| Compound | Space group | System | Functional | Remark | Result | lab value |
|---|---|---|---|---|---|---|
| Ni1 Pd1 | P6̄m2, no. 187 | spins ferromagnetic | DFT (PBE) | - | E_f 0.09 eV atom⁻¹ | - |
| Hf1 N3 Ti1 W1 | P3m1, no. 156 | - | PET-OMAD-S (machine-learned potential) | - | volume per atom 10.2 Å^3/atom | - |
| K1 Li6 O6 V1 | R3̄m, no. 166 | - | PBE+U | - | E_f -2.21 eV atom⁻¹ | - |
| L12 Nb₃Si | - | - | r2SCAN meta-GGA | - | volume per atom 16.7 Å^3/atom | volume 18.79 Å³/atom (diffraction) |
| Al3 As2 P1 | I4̄m2, no. 119 | +1.5% uniaxial strain along [100] | DFT-LDA | - | c 16.57 Å; mass density 3.320 g/cc; mean nearest-neighbour (NN) spacing 2.408 Å; minimum first-shell distance around Al 2.378 Å; longest Al bond length in the first coordination shell 2.444 Å; mean lateral strain ε_lat -0.402 % | - |
| CuAu-ordered InGaSb2 | P-4m2 | +5.4% shear strain between [100] and [001] | MACE-MPA-0 (machine-learned potential) | - | strain energy 8.689 meV per atom; σ_shear 1.558 GPa | - |
| Mg1 O2 Zn1 | Pmc2₁, no. 26 | - | HSE06@PBE | - | computed band gap 3.87 eV | Mg0.5Zn0.5O (alloy): band gap 4.5 eV (film, metastable solid solution) |
| Al2 Ga1 In3 N6 | Cm, no. 8 | - | rev-vdW-DF2 | - | computed band gap 0.92 eV | - |
| Lu6Ni2Ga | Immm | - | DFT (PBE) | - | E_f -0.41 eV atom⁻¹ | - |
| C1 Nb1 Ta1 | P3m1, no. 156 | P3m1 order with 50% unlike pairs | DFT (PBE) | doubtful: it includes the strain energy of another functional's geometry | E_rel (reference: P3m1 ordering, 33% unlike pairs) -2.080 meV per atom | - |
| Ge2 Si1 | I4̄m2, no. 119 | +2% biaxial strain in the (001) plane | GW (G0W0 from PBE) | - | computed band gap 0.58 eV | - |
| Al1 Ca1 F6 Li1 | P3̄1c, no. 163 | +1% biaxial strain in the (0001) plane | PET-OMAD-S (machine-learned potential) | - | strain energy 0.764 meV per atom; avg. in-plane stress (+ = tension) 1.048 GPa | - |
| Ba1 Ca1 O6 Zr2 | I4̄2m, no. 121 | - | r2SCAN meta-GGA | - | volume per atom 14.0 Å^3/atom | - |
| CdI2-type HfSe₂ | - | at 4 GPa | PBE+D3(BJ) | - | unit cell dimension a 3.642 Å; c 5.801 Å; mass density 8.386 g/cc; mean nearest-neighbour (NN) spacing 2.642 Å; minimum first-shell distance around Se 2.642 Å; longest Se bond length in the first coordination shell 2.642 Å | HfSe2 (P-3m1) at ambient pressure: a = 3.747 Å, density 7.46 g/cm³ |
| O4 Ru1 Ti1 | P2₁/c, no. 14 | at 10 GPa | BLYP | - | density of states within about 0.4 eV of the Fermi energy 0.638 states/eV per atom; spin polarisation of the electronic states near the Fermi level -4.21 %; maximum local spin moment 0.095 μB | - |
| Cl6 Ge1 Zn1 | - | two-dimensional structure | DFT-LDA | doubtful | hole effective mass (harmonic mean over directions) 1.893 m₀ | - |
| hcp Tc | - | -1.2% uniaxial strain along [1-100] | DFT (PBE) | - | volume per atom 14.5 Å^3/atom | unstrained Tc (P63/mmc): volume 14.30 Å³/atom (diffraction) |
| Zn3Ga2O6 | R3m | - | MACE-MPA-0 (machine-learned potential) | - | volume per atom 11.6 Å^3/atom | - |
| Ge1 O6 Si2 | C2, no. 5 | +2.4% biaxial strain in the (001) plane, other dimensions held | DFT (PBE) | - | mean nearest-neighbour (NN) spacing 1.646 Å; minimum first-shell distance around Ge 1.754 Å; longest Ge bond length in the first coordination shell 1.755 Å | - |
| Nb1 O5 Ta1 | P1, no. 1 | P1 order with 67% unlike pairs | DFT (PBE) | doubtful: the cells may differ in a second way, such as a distortion that only some of them made, so their differences needn't come from the stated change | volume per atom 14.2 Å^3/atom | - |
| rocksalt SnSb | - | - | r2SCAN+rVV10 | - | E_f 0.00 eV atom⁻¹ | - |
| Nb1 O6 Ru1 Sr2 | I4/m, no. 87 | - | DFT (PBEsol) | - | E_f -2.54 eV atom⁻¹ | - |
| Ag3 Cl1 S1 | R3, no. 146 | - | DFT (PBEsol) | - | single-crystal elastic constant C33 69.62 GPa; single-crystal elastic constant C44 13.62 GPa; Poisson's ratio νH in the Hill approximation 0.391; longitudinal acoustic velocity (polycrystalline average) 3.510 km s⁻¹; polycrystalline shear wave velocity 1.483 km s⁻¹; Debye temperature from elastic wave velocities 182.6 K | - |
| β-Si3N4 | P63/m | at 10 GPa | SevenNet-l3i5 (machine-learned potential) | - | lowest ω_opt(Γ) (< 0 if imaginary) 153.3 cm-1 | - |